DFT results

| Crystal | Symmetry | System | Functional | Result | measured |
|---|---|---|---|---|---|
| Y2AlGe3 | Pnma | - | r2SCAN | volume 21.1 Å³ per atom | - |
| CoNbO4 | C2/m | - | r2SCAN | volume 11.7 Å³ per atom | volume 11.76 Å³/atom (diffraction) |
| CuInSeS | I2₁2₁2₁ | temperature: 300 | HSE06 | lattice thermal conductivity in its best direction at 300 K by the Boltzmann equation in HSE06 5.91 W/(m K); mean lattice thermal conductivity with one isotope of each element at 300 K by the Boltzmann equation in HSE06 5.77 W/(m K); share of the heat-carrying phonons' scattering that is by four-phonon collisions at 300 K by the Boltzmann equation in HSE06 16.6 %; free path beyond which half of the heat is carried at 300 K by the Boltzmann equation in HSE06 211.0 nm; lattice thermal conductivity along a at 300 K by the Boltzmann equation in HSE06 5.91 W/(m K); lattice thermal conductivity along b at 300 K by the Boltzmann equation in HSE06 5.58 W/(m K) | - |
| KAlTe₂ | I4/mcm | - | B3LYP | static permittivity 9.8 | - |
| BaMgSi | P4/nmm | - | r²SCAN, with independent particles | film's extinction coefficient k at 365 nm 2.95; film's refractive index n at 365 nm 2.75 | - |
| GaAl2Sb3 | Cc | - | r²SCANh | volume 29.0 Å³ per atom | - |
| NiTeO₄ | P2/c | - | r2SCAN | net moment 0.00 μB per atom | - |
| Sc₃AsS₂ | Immm | - | r2SCAN | resistivity at 300 K of a square wire 8 nm wide in r2SCAN, with any correction for spin-orbit coupling 30.8 μΩ cm; Drude lifetime of the electrons at 300 K in r2SCAN, with any correction for spin-orbit coupling 7.8 fs; phonon-limited resistivity at 77 K by Ziman's formula in r2SCAN, with any correction for spin-orbit coupling 2.73 μΩ cm; plasma energy in r2SCAN, with any correction for spin-orbit coupling 5.30 eV; rise of the phonon-limited resistivity with temperature at 300 K in r2SCAN, with any correction for spin-orbit coupling 0.376 % per K; ratio of the highest to the lowest resistivity by direction in r2SCAN, with any correction for spin-orbit coupling 1.08 | - |
| TbGa₃(BO₃)₄ | R32 | temperature: 300, mass of: Tb, mass: 88.9 | Boltzmann equation in the hybrid HSE06, with Tb's mass set to 88.9 | mean lattice thermal conductivity at 300 K by the Boltzmann equation in HSE06, with one element's mass changed 5.08 W/(m K); lattice thermal conductivity in its best direction at 300 K by the Boltzmann equation in HSE06, with one element's mass changed 6.30 W/(m K); lattice thermal conductivity in its worst direction at 300 K by the Boltzmann equation in HSE06, with one element's mass changed 4.47 W/(m K); ratio of the best direction's lattice thermal conductivity to the worst's at 300 K by the Boltzmann equation in HSE06, with one element's mass changed 1.41; mean lattice thermal conductivity with one isotope of each element at 300 K by the Boltzmann equation in HSE06, with one element's mass changed 5.14 W/(m K); mean width of the phonons, as a share of their frequency, at 300 K by the Boltzmann equation in HSE06, with one element's mass changed 2.17 % | - |
| CaTiN₂ | P4/nmm | - | r²SCAN+rVV10 | volume 13.3 Å³ per atom | CaTiN2 (Pmmn): volume 13.41 Å³/atom (293 K, diffraction) |
| TmNi₄Cd | F4̄3m | - | r²SCAN, from the optical spectrum | plasma energy of the free electrons 3.76 eV | - |
| Ni₅O₄(AsO₄)₂ | C2/m | - | r2SCAN | net moment 0.00 μB per atom | - |